Calculated properties

| crystal | symmetry | case | method | calculated energy gap [eV] | measured |
|---|---|---|---|---|---|
| chalcopyrite NaPN2 | - | under biaxial strain of +1.5% in the (001) plane | GGA-PBE | 4.64 | - |
| half-Heusler titanium cobalt antimonide | - | under biaxial strain of +1.2% in the (001) plane | HSE | 1.40 | - |
| HfNbC2 | P-6m2 | - | GGA-PBEsol | 0.00 | - |
| cubic boron arsenide | F-43m | under 3 GPa pressure | PBE0@PBE | 2.43 | BAs (zincblende, F-43m) at ambient pressure: band gap 1.82 eV |
| SrSnTe2 | P4/mmm | - | PBE0 | 1.14 | - |
| ordered PbSe0.25S0.75 | Pm-3m | - | DFT-LDA | 0.00 | - |
| Ta | Im-3m | +1% biaxial strain in the (001) plane, other dimensions held | r²SCAN | 0.00 | unstrained Ta (Im-3m): band gap 0 eV (a metal, no gap) |
| Rb2PdC2 | P-3m1 | - | GGA-PBE | 1.55 | optical gap 2.77 eV (at the absorption edge's inflection point, at an unstated temperature, by diffuse reflectance, on a powder) |
| AlBN2 | P-4m2 | +1.5% shear, axes [001] and [100] | TPSS | 2.67 | - |
| w-boron nitride | - | - | r2SCAN+rVV10 | 5.67 | BN (hexagonal, P63/mmc): band gap 6.4 eV (approximate) |
| famatinite Cu3SbS4 | - | +1.5% shear, axes [110] and [001] | GGA-PBEsol | 0.00 | unstrained Cu3SbS4 (famatinite, I-42m): band gap 0.74 eV (298 K) |
| Si2N2O | Cmc21 | - | PBE+D3 | 5.78 | - |
| ordered Sc0.5Ga0.5N | P-4m2 | - | HSE | 3.18 | - |
| alpha-Sn | Fd-3m | +2.25% biaxial strain in the (110) plane | MS2 | 0.00 | unstrained Sn (α (gray tin), Fd-3m): band gap 0.0 eV (zero-gap) |
| Zn4SeO3 | P-43m | - | rSCAN | 0.33 | - |
| Ru3Mo | Pm-3m | - | AM05 | 0.00 | - |